We ran WC on δ3-molybdenum mononitride (uniaxial [0001] strain of -1%) and found that its density of states within about 0.4 eV of the Fermi energy is 0.399 states/eV per atom.
We ran rev-vdW-DF2 on ordered HfS₀.₅SeTe₀.₅ (P3m1, no. 156) (external pressure of 2 GPa) and found that its density of states within about 0.2 eV of the Fermi energy is 0.176 states/eV per atom.
We ran SevenNet-0 (machine-learned potential) on LiNbO₃ (lithium niobate) (C2/m, no. 12) and found that its volume is 12.6 Å3/atom. Experiment gives LiNbO3 (R3c) a volume of 10.63 Å³/atom (293 K, diffraction).
We ran r²SCAN+D3(BJ) on GeSiO4 (Cmmm) and found that its volume is 8.5 Å3/atom.
We ran PBEsol on Hf₃V₂N₅ (R3̄m, no. 166) ((0001) biaxial strain, ε∥ = +3%, ε⊥ = 0) and found that its calculated VBM–CBM gap is 0.00 eV.
When Zr₃Si₃N₈ (Imm2, no. 44) is calculated with PBE, the min. optical phonon freq. at Γ (imag. as negative) is -76.79 cm-1 and the average high-frequency dielectric constant is 7.848.
We ran MACE-MPA-0 (machine-learned potential) on BiGe₂SbTe₅ (P3m1, no. 156) (remark: doubtful: it includes the strain energy of another functional's geometry) and found that its enthalpy of formation is -0.16 eV atom⁻¹.
When a sheet of TaSnS2Se2 (-1.6% biaxial strain in its plane) is calculated with PBE, the work function is 5.30 eV.
When ordered In₀.₅Ga₀.₅P₀.₅As₀.₅ (P4̄m2, no. 115) (under biaxial strain of +1.5% in the (001) plane) is calculated with GW (G0W0 from PBE), the calculated VBM–CBM gap is 0.92 eV.
We ran PET-OMat-S (machine-learned potential) on InGa₃Al₂N₆ (Cm, no. 8) ([100], [010] shear strain component = +1.12%) and found that its energy difference ΔE with respect to the unstrained lattice is 0.448 meV atom⁻¹ and its τ is 1.083 GPa.
When hexagonal diamond Si (P63/mmc) is calculated with spline MEAM (force field), the shear modulus (VRH average) is 51.96 GPa, the Young's modulus E in the Hill approximation is 133.4 GPa, the total energy with respect to the diamond structure is -9.25 meV atom⁻¹, the Poisson's ratio (Hill) is 0.284, the empirical Vickers hardness estimate is 7.846 GPa and the longitudinal sound speed in the polycrystalline material is 8.597 km/s. Experiment gives Si (Fd-3m) a shear modulus of 66.6 GPa (isotropic aggregate from single-crystal elastic data), a Young's modulus of 163 GPa, a microindentation hardness of 1150 kgf/mm² and a longitudinal speed of sound of 8600 m/s. Experiment gives Si (diamond, Fd-3m) a Poisson's ratio of 0.27 (single crystal, 300 K).
When CuZrN₂ (R3̄m, no. 166) is calculated with MACE-MPA-0 (machine-learned potential), the elastic modulus C11 is 285.5 GPa, the elastic modulus C12 is 198.5 GPa, the elastic modulus C13 is 97.35 GPa, the elastic modulus C33 is 214.1 GPa and the elastic modulus C44 is -46.75 GPa.